rhodochrosite (MnCO3) [R-3c] / rVV10 / lattice constant a: 4.803 Å / lattice constant c: 15.565 Å; vs experiment: a = 4.777, c = 15.66 Å (rhodochrosite, synthetic)
InSb (indium(III) antimonide) / HSEsol / static permittivity: 15.8; vs experiment: static permittivity = 17.7 (cubic)
SbSBr [Pnma], on the r2SCAN+rVV10 structure / G0W0 from r2SCAN / calculated least direct gap: 2.85 eV; vs experiment: optical gap = 2.2 eV (approximate, light absorption)
cubic strontium dichloride / r2SCAN+D3 / volume: 28.0 Å³/atom; vs experiment: volume = 28.30 Å³/atom (diffraction)